Computed values

1. BaVF6 (R-3m): HSE06 ΔH_f -3.56 eV/atom
2. CaMgPd2Si2 (P-3m1): PET-OMAD-S (machine-learned potential) c44 34.85 GPa, Poisson's ratio (Voigt–Reuss–Hill average) 0.271, polycrystalline longitudinal sound velocity 5.347 km/s, polycrystalline transverse sound velocity 2.995 km/s, θ_D^el 380.3 K
3. AuZnIn (F-43m): PBEsol θ_D^el 143.7 K
4. tantalum phosphide (I41md): PET-MAD-S 1.6+D3(BJ) (machine-learned potential) (remark: without LO-TO splitting) highest Γ-point phonon frequency 404 1/cm; vs experimental value: highest zone-centre phonon = 411 cm⁻¹ (single crystal, Raman at room temperature)
5. ordered Mg0.5Cd0.25Zn0.25S (R3m): PBEsol lowest zone-center optical phonon frequency (negative if imaginary) 36.87 1/cm, ⟨ε_∞⟩ 5.098, long-wavelength index of refraction (isotropic average) 2.258
6. In3AlSb3As (Cm), -1.5% uniaxial strain along [100]: PBEsol (remark: without LO-TO splitting) highest Γ-point phonon frequency 322 1/cm
7. Zn2PtAg (P4/mmm): SCAN+rVV10 volume per atom 14.3 Å3/atom
8. LaLuCu2O2Se2 (P4mm), under biaxial strain of +1% in the (100) plane: PBEsol (remark: without LO-TO splitting) highest Γ-point phonon frequency 488 1/cm
9. TiSiO4 (C2221): PBEsol ΔH_f -2.93 eV/atom
10. GaAl3N4 (P-4m2), -3.6% biaxial strain in the (001) plane, other dimensions held: PBEsol+D3(BJ) calculated E_g 3.04 eV; vs experimental value: Al0.75Ga0.25N (alloy, wurtzite, P63mc): band gap = 5.25 eV (film, 300 K, deep-UV photoluminescence)
11. B1 aluminum nitride, under biaxial strain of -1% in the (110) plane: LDA strain energy E_s 3.931 meV per atom, mean biaxial stress (tension positive) -7.469 GPa
12. Rb2MgSiTe4 (I-42m): HSE06 (remark: without LO-TO splitting) highest Γ-point phonon frequency 363 1/cm
13. PdAuAgIn (P42/mmc): PBEsol bulk modulus B 142 GPa
14. ordered K0.5Na0.5TlI2 (P2/m), ε = +3% along [100], all other strain components zero: r²SCAN strain energy E_s 2.551 meV per atom, uniaxial stress (+ tensile, − compressive) 0.633 GPa
15. ordered Cs0.5Rb0.5Au (P4/mmm): OFR2 ΔH_f -0.24 eV/atom
16. In3AsSb2 (P3m1): r²SCAN density 5.567 g cm⁻³, avg. NN distance r_NN 2.740 Å, lattice parameter a 4.534 Å, unit cell dimension c 11.11 Å, average As-site bond length (4 nearest neighbors) 2.711 Å